orthorhombic CoRuGeSi in Pmn2_1, orthorhombic; r2SCAN meta-GGA (remark: doubtful); volume: 13 Å³/atom
orthorhombic TaZr2TiSi8 in Amm2, orthorhombic; r2SCAN meta-GGA; volume: 16 Å³/atom
B2 CsCl, (111)-plane biaxial strain: -0.75%; DFT (PBEsol); volume: 33 Å³/atom; vs experiment: unstrained CsCl (Pm-3m): volume = 35.04 Å³/atom (diffraction)
monoclinic ZrPtS2Se2 in P2/m, monoclinic; rev-vdW-DF2; volume: 22 Å³/atom
orthorhombic Ba2ZrTiO6 in Pmm2, orthorhombic, at a pressure of 6 GPa; DFT (PBEsol); volume: 13 Å³/atom
rhombohedral Ca3CdCrO6 in R-3c, rhombohedral; PBE+U; volume: 13 Å³/atom
γ-CuI, (111)-plane biaxial strain: -1.5%; r2SCAN meta-GGA; volume: 27 Å³/atom; vs experiment: unstrained CuI (F-43m): volume = 29.08 Å³/atom (diffraction)
cubic In2TlScBr6 in Fm-3m, cubic, at a pressure of 8 GPa; DFT (PBEsol); volume: 29 Å³/atom
cubic perovskite RbSnI3; SevenNet-0 (machine-learned potential); volume: 49 Å³/atom; vs experiment: RbSnI3 (Pnma): volume = 41.84 Å³/atom (diffraction)
tetragonal CoNi2Fe in I-4m2, tetragonal; DFT (PBEsol); volume: 11 Å³/atom
monoclinic HfZr5N6 in C2/m, monoclinic, uniaxially strained by +1.5% along [001]; PET-MAD-S 1.6 (machine-learned potential); volume: 12 Å³/atom
baddeleyite (ZrO2), (001)-plane biaxial strain: -3%; PET-MAD-S 1.6 (machine-learned potential); volume: 11 Å³/atom; vs experiment: unstrained ZrO2 (P21/c): volume = 11.88 Å³/atom (diffraction)
SnSi6Ge7 in R3m, -1% uniaxial strain along [0001]; PET-MAD-S 1.6 (machine-learned potential); volume: 22 Å³/atom
SnGeS3Se in P1, +3% biaxial strain in the (001) plane; r2SCAN meta-GGA; volume: 28 Å³/atom
rhombohedral Li2SbNbO6 in R3, rhombohedral; DFT (PBE); volume: 11 Å³/atom
orthorhombic ordered Mg0.25Cd0.75Se in Amm2, orthorhombic; revPBE; volume: 30 Å³/atom